Calculated properties

We ran r2SCAN meta-GGA on BaSnHf2O6 (space group P4/mmm) and found that its calculated band gap is 3.56 eV.
We ran DFT (PBEsol) on Fe6PtPd (space group P4/mmm, no. 123) and found that its density of states within about 0.2 eV of the Fermi level is 1.133 states/eV per atom, its spin polarisation near the Fermi level is -51.84 % and its largest spin moment on one atom is 2.656 μB.
When ordered Hf0.5Ti0.5I4 (space group P2, no. 3) (uniaxially strained by +1% along [010]) is calculated with r2SCAN+rVV10, the calculated smallest direct gap is 1.312 eV.
We ran DFT (PBE) on alpha-LiGaO2 (space group R-3m) and found that its energy relative to the Pna21 structure is 68.24 meV/atom.
When ZrMoN2 (space group R-3m, no. 166) is calculated with MACE-MPA-0 (machine-learned potential), the volume is 11.3 Å³/atom.
When FeCoNi (space group Amm2, no. 38) (under biaxial strain of +1.5% in the (001) plane) is calculated with EAM (force field), the volume is 11.4 Å³/atom.
When PbRuSe4 (space group Cmmm, no. 65) is calculated with DFT (PBE) (remark: doubtful), the largest spin moment on one atom is 0.410 μB.
When Ti3MoN2 (space group Imm2, no. 44) is calculated with DFT-LDA, the density of states within about 0.2 eV of the Fermi level is 0.673 states/eV per atom.
We ran MACE-MPA-0 (machine-learned potential) on Mn3Co2NiSi6 (space group Cmmm, no. 65) (remark: without LO-TO splitting) and found that its highest zone-center phonon frequency is 408 cm-1.
When CaCdAsI (space group P-6m2) is calculated with MACE-MPA-0 (machine-learned potential), the formation energy is -0.66 eV/atom.
When Co3NiSi8 (space group C2/m, no. 12) (uniaxially strained by -0.5% along [010]) is calculated with DFT (PBEsol), the volume is 12.5 Å³/atom.
We ran DFT (PBEsol) on Ta2Cr3CN4 (space group Amm2, no. 38) (keeping the Ta2Nb3CN4 lattice) and found that its mean distance to the nearest neighbour is 2.172 Å and its mean distance from the Cr site to its 6 nearest neighbours is 2.215 Å.
We ran PBE0 on C3Si (space group P3m1) and found that its calculated band gap is 2.88 eV.
When gamma-InSe (space group R3m) is calculated with optB88-vdW, the volume is 30.9 Å³/atom.
We ran revTPSS on CrMoO6 (space group Amm2, no. 38) (remark: doubtful: it includes the strain energy of another functional's geometry) and found that its formation energy is -1.48 eV/atom.
When ordered Si0.5Ge0.5 (space group R3m, no. 160) (under biaxial strain of -0.5% in the (0001) plane) is calculated with GFN1-xTB (tight binding) (remark: without LO-TO splitting), the highest zone-center phonon frequency is 418 cm-1. In experiments on Si0.5Ge0.5 (diamond-type random alloy, Fd-3m), the highest zone-centre phonon is 490 cm⁻¹ (film, 300 K, Raman scattering).
When ordered CdSe0.5Te0.5 (space group P3m1, no. 156) is calculated with DFT (PBE), the shear modulus (Hill average) is 13.54 GPa, the Young's modulus (Hill average) is 36.43 GPa, the elastic constant C11 is 58.39 GPa, the elastic constant C12 is 32.14 GPa and the elastic constant C13 is 26.30 GPa.
When HfO2 (space group P42/nmc) (-2% biaxial strain in the (001) plane) is calculated with revPBE, the calculated band gap is 4.90 eV. As measured, unstrained HfO2 (phase not stated) has a band gap of 5.9 eV.
When LiAlPI (space group P6_3mc, no. 186) is calculated with DFT (PBEsol), the volume is 25.8 Å³/atom.
When rubidium hydroxide (RbOH) (space group Cmcm, no. 63) (under biaxial strain of -2% in the (001) plane) is calculated with DFT (PBE), the calculated smallest direct gap is 3.035 eV.
When Ta3Mo3Al2C4 (space group P3m1, no. 156) is calculated with DFT (PBEsol), the formation energy is -0.44 eV/atom.
When ordered Hf0.25Zr0.25Ti0.5O2 (space group Pm, no. 6) is calculated with PBE+U (remark: doubtful), the hole mass (harmonic mean over directions) is 2.748 m_e.
When AuAg3 (space group Pmmn) (-1.2% uniaxial strain along [010]) is calculated with DFT (PBEsol), the lattice constant a is 2.849 Å, the lattice constant b is 9.318 Å, the lattice constant c is 5.019 Å, the density is 12.98 g/cm³, the mean distance to the nearest neighbour is 2.849 Å and the shortest distance from Ag to its first shell of neighbours is 2.849 Å.
When platinum(IV) sulfide (PtS2) (space group P-3m1, no. 164) (under biaxial strain of +1% in the (0001) plane) is calculated with rVV10, the volume is 19.2 Å³/atom. In the lab, unstrained PtS2 (P-3m1) shows a volume of 18.26 Å³/atom (diffraction).